According to r2SCANh, chalcopyrite ZnSiAs2 has a static k value of 11.8. At the HSE06 level, Gd4Ti3O12 in P-1 shows a calculated band-gap energy of 4.45 eV. At the r2SCAN+D4 level, Li2LuCu2Te4 in R-3m shows a compression modulus of 39 GPa. According to r2SCAN, MgBe2Se3 in Cc has a formation energy from the elements of -1.07 eV/atom. At the r2SCAN level, CsNbO2F2 in Amm2 shows a compression modulus of 59 GPa. At the r2SCAN level, a (3-2-12)-oriented Ca3GeN3 surface in R-3 shows an IP of 2.93 eV. According to r2SCAN, InAlO3 in C2/m has a compression modulus of 163 GPa. According to perturbation theory (r2SCAN), LiZr2Ir2CuSn2 in R3m (temperature: 600, bands: hse06, carriers: holes, doping: 19) has an ion-clamped dielectric constant passed to AMSET of 20.6. According to r2SCAN+rVV10, SrMn2OTe2 in Pmmn has a net spin moment of 0.00 μ_B/atom. At the HSE06 level, RbDyP2O7 in P21/c (remark: 4f levels left out) shows a calculated band-gap energy of 6.85 eV. According to r2SCAN, a (001)-oriented TiV2Cu surface in P4/nmm has an E_vac − E_F of 4.58 eV. According to r2SCAN+rVV10, CaY7Bi2Se6 in Fm-3m has a formation energy from the elements of -1.80 eV/atom. At the HSE06 level, InAl4N5 in Pna21 shows a calculated band-gap energy of 4.22 eV. Experiment gives Al0.8In0.2N (alloy, P63mc) a band gap of 4.44 eV (film, in the basal plane, 300 K, spectroscopic ellipsometry). According to r2SCAN, CaRe4B4 in P42/n (element: H) has a calculated energy gap E_g of the hydrogen-filled host of 0.00 eV. According to r2SCAN, Ni2In-type Zr2Al has a mass density of 5.64 g/cc, a cohesive energy (E_coh) of 5.38 eV/atom and a D(E_F) of 0.845 per eV per atom. Measurements on Zr2Al (phase not stated) find a density of 5.654 g/cm³ (X-ray density). At the r2SCAN level, a (111)-oriented HfTi2O6 surface in Pbcn shows a surface energy γ of 1.24 J m-2. At the Meep, on r2SCAN with the gap of HSE06 level, Mn3ScO6 in Ia-3 shows a wire-grid ER (193 nm) of 36.9 dB and a transmittance of the wire-grid polarizer at 193 nm of 23 %. According to r2SCAN+U, LiVO2 in C2/m has a calculated band-gap energy of 1.01 eV. According to r2SCAN, KCo2Sb2 in I4/mmm has a mass density of 5.50 g/cc, a formation energy ΔE_cp relative to the most competing phases of 166 meV atom⁻¹, a cohesive energy (E_coh) of 3.18 eV/atom and a D(E_F) of 0.38 per eV per atom. At the r2SCAN level, the (02-21) surface of Sc2Ru3In in P-3m1 shows an E_vac − E_F of 3.52 eV. At the HSE06 level, columbite-type MgV2O6 shows a calculated band-gap energy of 3.72 eV. At the r2SCAN level, BaPd4Sb4 in Cmc21 (no spin) shows a mass density of 8.11 g/cc, a cohesive energy (E_coh) of 3.73 eV/atom and a D(E_F) of 0.463 per eV per atom. According to r2SCANh, Ca6La6ScGa12Hf6SbO48 in R-3 has a calculated smallest direct gap of 2.85 eV, a mass density of 6.21 g/cc and a formation energy ΔE_cp relative to the most competing phases of -8 meV atom⁻¹. At the r2SCAN with independent particles and HSE06's gap, at 589 nm level, SnMoO4 in I41/a shows a Δn at 589 nm (for hν < direct E_g) of 0.418 and a refractive index n at 589 nm (below the direct band gap) of 2.84.